First-principles data

| compound | space group | system | method | remark | result | observed |
|---|---|---|---|---|---|---|
| PdNiGe | P4/nmm | +0.5% [001] uniaxial strain | r²SCAN | - | DOS within ~0.2 eV of E_F 0.163 states/eV per atom; direction-averaged ω_p 3.383 eV; basal-plane Drude plasma energy ħω_p 3.431 eV; c-axis unscreened plasma energy 3.285 eV; direction-averaged ρλ 27.66 10⁻¹⁶ Ω m²; bulk resistivity × MFP, basal plane 26.09 10⁻¹⁶ Ω m² | - |
| MgAlB4 | Immm | - | HSE06 | - | DOS within ~0.2 eV of E_F 0.092 states/eV per atom | - |
| Ca4AgAs | P2/m | - | rVV10 | - | DOS within ~0.2 eV of E_F 0.592 states/eV per atom; Hill shear modulus 8.56 GPa; Hill-averaged Young's modulus 22.81 GPa; Poisson's ratio ν_H in the Hill approximation 0.332 | - |
| MgPd2Ga | P4/mmm | - | PBEsol | - | DOS within ~0.2 eV of E_F 0.452 states/eV per atom; ⟨v_F⟩ 6.166 10⁵ m/s; Hill shear modulus 39.38 GPa; Hill-averaged Young's modulus 107.8 GPa; elastic stiffness constant C11 193.4 GPa; elastic stiffness constant C12 88.56 GPa | - |
| TiTa7 | P4/mmm | - | LDA | - | DOS within ~0.2 eV of E_F 1.577 states/eV per atom | - |
| L10 NiFe | - | (110) plane strained biaxially by +1.5% | PBEsol | - | DOS within ~0.2 eV of E_F 0.639 states/eV per atom; electron spin polarization in an energy window around E_F -31.34 %; largest local magnetic moment (spin contribution) 2.602 Bohr magnetons; strain energy 3.398 meV atom⁻¹; half-trace of the in-plane stress tensor (compression negative) 3.206 GPa | unstrained NiFe (alloy, Fm-3m): ordered moment 2.6 μB (for Fe, neutron diffuse scattering) |
| TiP | Fm-3m | - | optB88-vdW | - | DOS within ~0.2 eV of E_F 0.696 states/eV per atom; ⟨v_F⟩ 4.869 10⁵ m/s | - |
| Nb2Pd3 | Immm | uniaxially strained by +3% along [010], zero transverse strain | WC | - | DOS within ~0.2 eV of E_F 0.755 states/eV per atom | - |
| VRh | Cmmm | (100) plane strained biaxially by +3% | r²SCAN | - | DOS within ~0.2 eV of E_F 0.517 states/eV per atom; ⟨v_F⟩ 3.136 10⁵ m/s; strain energy 26.32 meV atom⁻¹; half-trace of the in-plane stress tensor (compression negative) 10.24 GPa | - |
| Ta2HfMoP4 | P3m1 | on the lattice of Ta2NbMoP4 | LDA | - | DOS within ~0.2 eV of E_F 0.276 states/eV per atom | - |
| cubic Laves phase ZrCo2 | - | uniaxially strained by +1.6% along [001], zero transverse strain | WC | - | DOS within ~0.2 eV of E_F 1.298 states/eV per atom | - |
| Ti3Zn2NiInAl2 | Amm2 | - | optPBE-vdW | - | DOS within ~0.2 eV of E_F 0.757 states/eV per atom | - |
| InAl2P3 | Immm | - | HSE06 | - | DOS within ~0.2 eV of E_F 0.339 states/eV per atom | - |
| NbW3CN3 | Pmm2 | - | PBEsol | - | DOS within ~0.2 eV of E_F 0.385 states/eV per atom; Hill shear modulus 231.5 GPa; Hill-averaged Young's modulus 580.1 GPa; Poisson's ratio ν_H in the Hill approximation 0.253; polycrystalline P-wave velocity 7.029 km/s; speed of sound (shear waves, polycrystal) 4.044 km/s | - |
| Rh4CuAl5 | P-6m2 | - | HSE06 | - | DOS within ~0.2 eV of E_F 0.437 states/eV per atom | - |
| SnFe3Ge2 | P6/mmm | - | r2SCAN+rVV10 | - | DOS within ~0.2 eV of E_F 0.539 states/eV per atom; electron spin polarization in an energy window around E_F -4.02 %; largest local magnetic moment (spin contribution) 2.368 Bohr magnetons | - |
| V4Fe | I4/m | at p = 6 GPa | r²SCAN | - | DOS within ~0.2 eV of E_F 0.761 states/eV per atom | - |
| Ta4TiN5 | P-6m2 | - | vdW-DF-cx | - | DOS within ~0.2 eV of E_F 0.311 states/eV per atom | - |
| ordered Ta0.2Nb0.8N | Amm2 | using the TaW4N5 cell parameters | AM05 | - | DOS within ~0.2 eV of E_F 0.099 states/eV per atom | - |
| CrB-type ZrSi | - | (010) plane strained biaxially by +1% | WC | - | DOS within ~0.2 eV of E_F 0.299 states/eV per atom | - |
| NbVCu8 | Cmmm | - | HSE06 | - | DOS within ~0.2 eV of E_F 0.456 states/eV per atom | - |
| CaMg2Cu4 | I4/mmm | - | PBEsol | - | DOS within ~0.2 eV of E_F 0.341 states/eV per atom | - |
| CaScGa | P63/mmc | - | LDA | - | DOS within ~0.2 eV of E_F 0.262 states/eV per atom | - |
| ZrCuGe | P63/mmc | - | WC | - | DOS within ~0.2 eV of E_F 0.409 states/eV per atom | - |
| Ba2CaAu | Amm2 | - | HSE06 | - | DOS within ~0.2 eV of E_F 0.753 states/eV per atom; ⟨v_F⟩ 3.391 10⁵ m/s | - |
| BaPdNiSi | R3m | using the BaPdNiGa cell parameters | PBEsol | - | DOS within ~0.2 eV of E_F 0.685 states/eV per atom; ⟨v_F⟩ 4.472 10⁵ m/s; direction-averaged ω_p 5.177 eV; basal-plane Drude plasma energy ħω_p 6.217 eV; direction-averaged ρλ 11.52 10⁻¹⁶ Ω m²; bulk resistivity × MFP, basal plane 8.109 10⁻¹⁶ Ω m² | - |
| Cu4Bi | I4/m | - | PBEsol+D3(BJ) | - | DOS within ~0.2 eV of E_F 0.311 states/eV per atom | - |
| VPd3Au2 | Cmmm | - | BEEF-vdW | not the ground state | DOS within ~0.2 eV of E_F 0.945 states/eV per atom; electron spin polarization in an energy window around E_F 58.64 %; largest local magnetic moment (spin contribution) 1.865 Bohr magnetons | - |
| MgPtGa3 | I4mm | - | HSE06 | - | DOS within ~0.2 eV of E_F 0.254 states/eV per atom | - |
| ScZrS | P4/nmm | - | HISS | - | DOS within ~0.2 eV of E_F 0.453 states/eV per atom | - |
| Ti3Cu4 | I4/mmm | (001) plane strained biaxially by +2% | BLYP | - | DOS within ~0.2 eV of E_F 0.544 states/eV per atom; electron spin polarization in an energy window around E_F 2.05 %; largest local magnetic moment (spin contribution) 0.309 Bohr magnetons | unstrained Ti3Cu4 (I4/mmm): ordered moment 0.17 μB (single crystal, for Ti, 5 K, single-crystal neutron diffraction) |
| Ba3InO | Pm-3m | (001) plane strained biaxially by +2% | PBEsol | - | DOS within ~0.2 eV of E_F 0.922 states/eV per atom; direction-averaged ω_p 3.169 eV; basal-plane Drude plasma energy ħω_p 3.146 eV; c-axis unscreened plasma energy 3.215 eV; direction-averaged ρλ 17.23 10⁻¹⁶ Ω m²; bulk resistivity × MFP, basal plane 17.62 10⁻¹⁶ Ω m² | - |